First-principles data

Compound & Symmetry & Case & lab value & Theory & Remark & Result \\
\hline
tetragonal tungstic oxide & P4/nmm & - & WO3 (P21/c): band gap 2.7 eV & BLYP & - & calculated band gap 0.42 eV \\
orthorhombic caustic soda & - & started as Cmcm & NaOH (P21/m): volume 10.98 Å³/atom (diffraction) & PBEsol+D3 & doubtful: it relaxed to a cell whose proportions differ from the given one's by over 8% & volume 9.8 Å³/atom \\
cubic Fe$_{12}$CrSi$_3$ & Pm-3m & - & - & DFT-PBE & - & net magnetic moment 1.23 μB/atom \\
rhombohedral SnCdFe$_3$ & R3m & - & - & DFT-PBE & - & net magnetic moment 1.29 μB/atom \\
orthorhombic FeSrOTe & Cmcm & - & - & DFT-r2SCAN & - & density of states within about 0.2 eV of the Fermi level 0.328 states/eV per atom; spin polarisation near the Fermi level -7.47 %; largest spin moment on one atom 3.092 μB \\
monoclinic WHfO$_4$ & Pc & +1% biaxial strain in the (001) plane, other dimensions held & - & DFT-PBE & - & mean distance to the nearest neighbour 2.071 Å; shortest distance from W to its first shell of neighbours 1.996 Å; longest distance from W to its first shell of neighbours 2.190 Å \\
orthorhombic InOBr (indium oxide bromide) & Pmmn & +3% uniaxial strain along [010] & - & HSE06@PBE & - & calculated band gap 2.90 eV \\
orthorhombic Mo$_3$NbS$_8$ & Pmm2 & - & - & DFT-PBE & doubtful & density of states within about 0.4 eV of the Fermi level 0.237 states/eV per atom \\
rhombohedral Al$_3$ScO$_6$ & R3 & - & - & DFT-r2SCAN & - & calculated band gap 5.73 eV \\
soda niter (NaNO$_3$) & - & - & - & HSE06@PBE & - & calculated band gap 5.21 eV \\
monoclinic Zn$_2$CaPAs & P2/m & - & - & DFT-PBEsol & - & volume 21.2 Å³/atom \\
orthorhombic ordered Sn$_{0.5}$Ge$_{0.5}$Se & Pmc2$_1$ & +0.75% biaxial strain in the (001) plane & - & r2SCAN+rVV10 & - & mean electron effective mass 0.27 m_e \\
PbSi5N8 & Pm & - & - & MACE-MPA-0 (machine-learned potential) & - & lowest optical phonon at the zone centre (negative if imaginary) 52.04 cm⁻¹ \\
monoclinic Ti$_3$HfSi$_2$Ge$_2$ & Pm & -3.6% uniaxial strain along [100] & - & DFT-PBE & - & lattice constant a 4.960 Å; lattice constant b 3.763 Å; lattice constant c 6.807 Å; density 6.843 g/cm³; mean distance to the nearest neighbour 2.532 Å; shortest distance from Ti to its first shell of neighbours 2.536 Å \\
Al4PAs2Sb & Cm & - & - & DFT-PBE & - & calculated band gap 0.96 eV \\
hexagonal FeTa$_3$S$_6$ & P6$_3$22 & -1.5% uniaxial strain along [0001], other dimensions held & - & DFT-PBEsol & - & density of states within about 0.4 eV of the Fermi level 0.360 states/eV per atom; spin polarisation near the Fermi level 2.05 %; largest spin moment on one atom 0.291 μB; energy relative to the unstrained cell 2.496 meV/atom; uniaxial stress, positive in tension -3.233 GPa \\
tetragonal FeCrNb$_2$ & P4/mmm & - & - & TPSS & - & density of states within about 0.2 eV of the Fermi level 0.645 states/eV per atom; mean Fermi velocity 3.152 10⁵ m/s; spin polarisation near the Fermi level 20.91 %; largest spin moment on one atom 0.746 μB \\
V2Se5 & Pbam & - & - & PET-OMat-S (machine-learned potential) & - & elastic Debye temperature 262.7 K \\
Sn2HfZrO6 & P4/mmm & - & - & DFT-PBEsol & - & formation energy -2.40 eV/atom \\
rhombohedral Cd$_2$Li$_2$NP & R3m & - & - & SCAN & - & density of states within about 0.2 eV of the Fermi level 0.038 states/eV per atom \\
tetragonal TiHfSi$_2$O$_8$ & I-4m2 & - & - & LAK & - & formation energy -3.32 eV/atom \\
rhombohedral MgSiO$_3$ (magnesium metasilicate) & R32 & - & MgSiO3 (phase not stated): density 3.18 g/cm³ & DFT-PBEsol & - & density 3.824 g/cm³; mean distance to the nearest neighbour 1.843 Å; lattice constant a 4.858 Å; lattice constant c 12.80 Å; mean distance from the Si site to its 6 nearest neighbours 1.821 Å \\
LaScO3 & P3m1 & on the lattice of LaLuO3 & - & DFT-PBE & - & mean distance to the nearest neighbour 2.268 Å; mean distance from the Sc site to its first shell of neighbours 2.247 Å \\
ZrW2N3 & P-3m1 & - & - & PET-OMAD-S (machine-learned potential) & - & lowest optical phonon at the zone centre (negative if imaginary) 101.3 cm⁻¹ \\